Computed values

Formula, Symmetry, Case, Theory, Remark, Result, measured
ScTiFe₄, "F4̄3m, #216", -, PBEsol+SOC, doubtful, "density of states within about 0.2 eV of the Fermi level 0.758 states/eV per atom; largest spin moment on one atom 1.912 μB; largest orbital moment on one atom, in size 0.040 μB", -
PtAg, "P3̄m1, #164", constrained to the AuAg lattice, DFT (LDA), -, theoretical band gap 0.00 eV, -
Ca₄H₃F₅, "P4̄3m, #215", -, DFT-HSE06, doubtful: it includes the strain energy of another functional's geometry, energy of mixing from CaF2 and CaH2 in the Fm-3m structure 7.930 meV/atom, -
A15 V3Sb, Pm-3n, -, GAM, -, energy of formation -0.34 eV/atom, -
Hf₂AlC, "R3m, #160", -, DFT-r2SCAN, -, energy of formation -0.76 eV/atom, -
Ag₂Se₃Mo₃O₁₆, "C2, #5", -, DFT-PBEsol, -, energy of formation -1.28 eV/atom, -
ThOHF, "R3̄m, #166", -, HSE06+D3(BJ), -, elastic constant C13 15.59 GPa; elastic constant C33 55.14 GPa; elastic constant C44 6.30 GPa; Poisson's ratio (Hill average) 0.329, -
Nb₂Ni₄Al₃Ge₃, "I4/mmm, #139", -, DFT-PBEsol, -, volume 13.3 Å³/atom, -
CdAl₄P₄Te, "R3m, #160", -, DFT (LDA), -, volume 22.1 Å³/atom, -
VMoF₆, "R3̄, #148", [112̄0] axis strained uniaxially by +1.5%, DFT-HSE06, -, mean transverse strain -0.148 %, -
Ti₇Cr, "Cmmm, #65", -, DFT-HSE06, -, volume 16.5 Å³/atom, -
LiAg₃TiSe₂S₂, "Cmm2, #35", -, DFT-PBEsol, -, transverse speed of sound in a polycrystal 1.716 km/s; elastic Debye temperature 201.1 K, -
ordered Cd₀.₇₅Mg₀.₂₅Se, "I4̄2m, #121", -, DFT-HSE06, -, density 4.968 g/cm³; mean distance to the nearest neighbour 2.610 Å; lattice constant a 6.096 Å; lattice constant c 12.19 Å; mean distance from the Mg site to its 4 nearest neighbours 2.581 Å, -
ZnGa₂SiN₄, "I4̄2m, #121", constrained to the ZnGa₂GeN₄ lattice, DD-r2SCANH+SOC, -, theoretical band gap 4.08 eV, -
AlB₃P₂As₂, "P3m1, #156", -, DFT (LDA), -, volume 14.1 Å³/atom, -
Ni₂SnIn, "P4/mmm, #123", -, HSE12s, -, density of states within about 0.2 eV of the Fermi level 0.223 states/eV per atom; mean Fermi velocity 10.95 10⁵ m/s; shear modulus (Hill average) 42.40 GPa; Young's modulus (Hill average) 115.0 GPa; elastic constant C11 192.5 GPa; elastic constant C12 95.62 GPa, -
TaNiCo₄, "F4̄3m, #216", -, DFT-PBEsol, -, bulk modulus 238 GPa, -
Ga₂Al₃As₃Sb₂, "Imm2, #44", "(001) biaxial strain, ε∥ = +3%, ε⊥ = 0", DFT-PBEsol, -, lowest optical phonon at the zone centre (negative if imaginary) 52.09 cm⁻¹, -
Ca₂Mn₃As₂O₂, "I4̄m2, #119", -, vdW-DF, doubtful: it includes the strain energy of another functional's geometry, energy of formation -1.53 eV/atom, -
LiGaTe2, P3m1, -, DFT-HSE06, -, theoretical smallest direct gap 0.979 eV, LiGaTe2 (I-42d): band gap = 2.41 eV
MnS, "I4̄m2, #119", -, PBEsol+DMFT, -, largest lasting moment of a d shell in the paramagnet 4.782 μB; largest instantaneous moment of a d shell 4.804 μB, -
YAl₂, "P6/mmm, #191", "biaxial ε∥ = +2%, (0001) plane", DFT-r2SCAN, doubtful, energy relative to the unstrained cell 7.624 meV/atom, -
L12 Pt₃Ag, -, [001] axis strained uniaxially by -1.6%, DFT-r2SCAN, -, density 18.46 g/cm³; mean distance to the nearest neighbour 2.794 Å; shortest distance from Ag to its first shell of neighbours 2.794 Å; longest distance from Ag to its first shell of neighbours 2.826 Å; mean transverse strain 0.689 %, -
PbS, "P2₁/m, #11", pressurized to 6 GPa, DFT-r2SCAN, -, lattice constant a 5.624 Å; lattice constant b 3.855 Å; lattice constant c 9.447 Å; density 7.759 g/cm³; mean distance to the nearest neighbour 2.693 Å; shortest distance from S to its first shell of neighbours 2.667 Å, "PbS (cubic, Fm-3m) at ambient pressure: density = 7500 kg/m³, or 7.5 g/cm³ (299 K)"